Simulation summary

L12 PdPt₃, under +1.2% shear between [110] and [001]
functional: GGA-PBE
computed VBM–CBM gap: 0.00 eV

BaSrHfTiO₆ (space group F4̄3m, No. 216)
functional: GGA-PBEsol
polycrystalline shear modulus in the Voigt-Reuss-Hill approximation: 107.8 GPa
VRH Young's modulus: 269.2 GPa
C11: 341.8 GPa
C12: 96.82 GPa
C44: 98.97 GPa

lanthanum aluminate (space group Imma, No. 74), under an applied pressure of 3 GPa
functional: GGA-PBEsol
remark: doubtful
hole effective mass (harmonic mean over directions): 1.536 mₑ

GeSSe, free-standing 2D crystal
functional: GGA-PBEsol
mean distance to the closest neighbouring atom: 2.463 Å
vertical distance between the top and bottom atoms: 2.908 Å
a-axis length: 3.477 Å
average distance from the Ge site to its 6 nearest neighbors: 2.480 Å

RbP₂BiSe₆ (space group P2₁, No. 4)
functional: PBE+D3(BJ)
remark: doubtful
electron band mass: 1.47 mₑ

scandium niobate (space group P4̄m2, No. 115), under an applied pressure of 4 GPa
functional: GGA-PBE
hole effective mass (harmonic mean over directions): 1.327 mₑ

niobium disulfide, free-standing 2D crystal
functional: DFT-LDA
DOS within ~0.2 eV of EF: 0.844 states/eV per atom
in-plane ⟨Y2D⟩: 93.73 N/m

Ba3SrBi2 (space group Immm)
functional: GGA-PBE
a-axis length: 5.315 Å
b: 5.360 Å
unit-cell edge length c: 19.01 Å
crystallographic density Dx: 5.627 g/cc
mean distance to the closest neighbouring atom: 3.624 Å
shortest Ba nearest-neighbour distance: 3.600 Å

indium monotelluride (space group P6₃/mmc, No. 194)
functional: r2SCAN+rVV10+SOC
V/N: 35.9 Å3/atom
experiment: InTe (Fm-3m): volume = 29.22 Å³/atom (diffraction)

Sn3Se4S2, sheet
functional: GGA-PBEsol
computed minimum direct energy gap: 1.283 eV

CoNiAl2 (space group P4/mmm), +1.2% biaxial strain in the (100) plane
functional: DFT-LDA
V/N: 11.2 Å3/atom

hafnium silicate (space group R3̄m, No. 166), (0001) biaxial strain, ε∥ = +1.5%, ε⊥ = 0
functional: GGA-PBE
mean distance to the closest neighbouring atom: 1.722 Å
shortest O nearest-neighbour distance: 1.634 Å
longest O bond length in the first coordination shell: 1.956 Å

AlB₅As₆ (space group Amm2, No. 38)
functional: rev-vdW-DF2
formation enthalpy: 0.47 eV atom⁻¹

InGaAsSb (space group P3m1, No. 156), in the InAlAsSb lattice
functional: GGA-PBE
bulk modulus B: 46 GPa

ordered Cd₀.₅Hg₀.₅Se (space group P3m1, No. 156), +2.4% strain applied along the [11̄00] axis
functional: optB88-vdW
computed VBM–CBM gap: 0.00 eV

ordered Ge₀.₅Si₀.₅C (space group P4̄m2, No. 115)
functional: MACE-MPA-0 (machine-learned potential)
remark: without LO-TO splitting
ω_max(Γ): 733 cm-1

Zn₃S₂Se (space group P3m1, No. 156)
functional: Stillinger-Weber (force field)
remark: without LO-TO splitting
ω_max(Γ): 461 cm-1

TaWC2 (space group P4/mmm), +1.2% biaxial strain in the (001) plane
functional: GGA-PBE
V/N: 10.9 Å3/atom

Mn₃Ru₃In₂C₂ (space group Pmmm, No. 47)
functional: GGA-PBE
remark: not the ground state; doubtful: it includes the strain energy of another functional's geometry
ΔE relative to the P4̄m2 configuration: -24.55 meV per atom

AlInGa₂O₆ (space group R3, No. 146), in the ScInGa₂O₆ lattice
functional: GGA-PBEsol
mean distance to the closest neighbouring atom: 1.979 Å
average distance from the Al site to its 6 nearest neighbors: 2.004 Å

ordered Sn₀.₀₆₂₅Si₀.₄₃₇₅Ge₀.₅ (space group Cm, No. 8), (100) biaxial strain, ε = -1.2%
functional: GGA-PBE
longest Ge bond length in the first coordination shell: 2.634 Å
strain perpendicular to the (100) plane: 0.451 %

SrTiO3 (space group P63/mmc), +3.6% biaxial strain in the (0001) plane
functional: GGA-PBE
V/N: 13.3 Å3/atom
experiment: unstrained SrTiO3 (Pm-3m): volume = 11.85 Å³/atom (diffraction)

ZrNbRu₂Si₂ (space group Pm, No. 6)
functional: r²SCAN
DOS within ~0.4 eV of EF: 0.567 states/eV per atom

Ni₂MnIn (space group Pm3̄m, No. 221)
functional: SevenNet-0 (machine-learned potential)
V/N: 14.0 Å3/atom
experiment: Ni2MnIn (Fm-3m): volume = 13.96 Å³/atom (diffraction)